Simulation summary

SiGeO4 (Cmmm) by PBE -> theoretical largest spacing between adjacent energy levels near the Fermi level 2.695 eV, theoretical HOMO-LUMO gap 2.695 eV
NbMo3Co8 (P-4m2, no. 115) by r2SCAN (remark: doubtful: it includes the strain energy of another functional's geometry) -> energy relative to the composition-weighted average of NbCo2 and MoCo2 in their Fd-3m forms -25.73 meV/atom
Al3PAs2 (P3m1), Ge substituting for P, under +1.2% of biaxial strain in the (0001) plane ({111} on the underlying cubic axes), 1 in 4 by LDA (remark: doubtful) -> total spin magnetic moment of the cell 0.165 μB, maximum site-projected spin moment 0.020 μB
ordered PdGe0.5Si0.5 (P2_1/m, no. 11), (010) surface plane, 3.5 Å thin film by PBE -> DOS near E_F (about ±0.2 eV) 0.539 states/eV per atom
ordered Hf0.5Zr1.5Au3In3 (Fmm2, no. 42), Zr(i)^× center, 32-atom simulation cell by PBE -> DOS near E_F (about ±0.4 eV) 0.584 states/eV per atom
4H-SnS2 (P63mc) by HSE06@PBE -> theoretical bandgap 1.89 eV [lab value: band gap = 2.22 eV (4-layer polytype, optical absorption)]
ZrTi5 (P-6m2, no. 187), Ta(Zr) center, substituted fraction x = 1/4 by AM05 (remark: doubtful: it includes the strain energy of another functional's geometry) -> energy of substitution 0.27 eV
HfZr2VSe8 (C2/m), sheet, 2 layers by PBE+D3(BJ) -> avg. NN distance r_NN 2.593 Å, thickness d from the bottommost to the topmost atom 9.300 Å, mean interlayer spacing ⟨d⟩ 6.012 Å
Zn4S3Se (P3m1), neutral Zn vacancy (site 1 of 4), 32-atom cell by PBEsol+D3(BJ) (remark: doubtful) -> total spin magnetic moment of the cell 0.354 μB, maximum site-projected spin moment 0.085 μB
NbSeTe (P6_3mc, no. 186), free-standing 2D crystal, layer count 1 by PBE+D3(BJ) (remark: doubtful) -> electron work function 4.98 eV
Mg5AlIn (C2/m, no. 12) by LDA (remark: doubtful: it includes the strain energy of another functional's geometry) -> formation enthalpy -0.03 eV atom⁻¹
molybdenum sulfide selenide (MoSeS) (C2/m, no. 12), free-standing 2D crystal, 2-layer by r2SCAN+rVV10 -> CBM depth below vacuum 4.14 eV
Ba2LaTaO6 (C2/m, no. 12), (010) surface plane, 6.1 Å thin film by HSE06@PBE -> theoretical smallest direct gap 3.708 eV
O3-NaRhO2, (11-20) surface plane, 4.7 Å thin film by SevenNet-0+D3(BJ) (machine-learned potential) -> γ_surf 1.59 J/m^2
BaPtSi3 (I4mm, no. 107), (100) surface plane, 6.6 Å thin film by r2SCAN (remark: doubtful: it includes the strain energy of another functional's geometry) -> γ_surf 0.87 J/m^2
InGaAlSbAs2 (C2, no. 5) by PBEsol+D3(BJ) (remark: doubtful: it includes the strain energy of another functional's geometry) -> energy relative to the composition-weighted average of InGaAlSb3 and InGaAlAs3 in their Imm2 forms 8.456 meV/atom